Computed values

Crystal, Space group, System, Theory, Remark, Result, measured
orthorhombic PtSi, Pnma, "uniaxial ε_[010] = +2%, ε⊥ = 0", revPBE, -, density of states within about 0.2 eV of the Fermi level 0.229 states/eV per atom, -
L12-ordered Cu3Ag, -, +2% biaxial strain parallel to (001), PBEsol, without LO-TO splitting, highest zone-center phonon 231 cm⁻¹, -
CdZnSe2, R3m, +1% biaxial strain in the (0001) plane, LDA, -, theoretical smallest direct gap 0.493 eV, "unstrained CdZnSe2 (alloy, F-43m): band gap = 2.1 eV (experimental value quoted from Adachi's 2009 compilation)"
HfTaSi2, R-3m, uniaxially strained by +2% along [11-20], PBE, -, volume 18 Å³ per atom, -
RbAsF6, R-3, -, PBE+D3, doubtful, theoretical band gap 4.6 eV, -
NaYPb2O6, P4/mmm, using the NaYSn2O6 cell parameters, PBEsol, -, mean distance to the nearest neighbour 2.161 Å; mean distance from the Pb site to its 6 nearest neighbours 2.042 Å, -
TiSeTe, P-3m1, +2% biaxial strain parallel to (0001), PBE+D3(BJ), -, theoretical band gap 0.0 eV, -
Mg2Cd3SeTe4, Cm, "+3% uniaxial strain along [010], other dimensions held", PBE, -, mean distance to the nearest neighbour 2.789 Å; shortest distance from Cd to its first shell of neighbours 2.729 Å; longest distance from Cd to its first shell of neighbours 2.892 Å, -